Calculated properties

ordered Hf0.5Zr0.5B (P4/mmm) by DFT-PBEsol -> mass per unit volume 8.618 g/cm^3, mean nearest-neighbor separation 2.411 Å, lattice parameter along the a axis 3.412 Å, lattice parameter c 4.822 Å, average distance from the B site to its 6 nearest neighbors 2.412 Å
Cs2SnBr2Cl4 (I4/mmm) by DFT-PBEsol -> mean clamped-ion dielectric constant 3.174, isotropically averaged refractive index n(λ → ∞) 1.782
body-centered cubic rubidium, +0.8% biaxial strain in the (001) plane by DFT-PBEsol (remark: doubtful: the k-mesh, or the interpolation on it, may be too coarse) -> average volume per atom 86.3 Å^3/atom; vs measured: unstrained Rb (Im-3m): volume = 88.14 Å³/atom (77 K, diffraction)
ordered Cd0.5Zn0.5S (P-4m2), -2.4% biaxial strain in the (001) plane by HSE06@PBE -> calculated energy band gap 2.51 eV
O3-sodium cobalt oxide (R-3m), +0.5% biaxial strain in the (0001) plane by DFT-r2SCAN -> electron effective mass m* 1.19 m0
WTiC (R3m) by DFT-PBEsol -> average volume per atom 12.4 Å^3/atom
RuPtAgGa (F-43m) by PET-OMAD-S (machine-learned potential) -> formation enthalpy 0.00 eV atom⁻¹
PtCuAl2 (P-6m2) by DFT-PBEsol -> mass per unit volume 9.129 g/cm^3, mean nearest-neighbor separation 2.573 Å, lattice parameter along the a axis 2.879 Å, lattice parameter c 7.922 Å, average distance from the Pt site to its 12 nearest neighbors 2.745 Å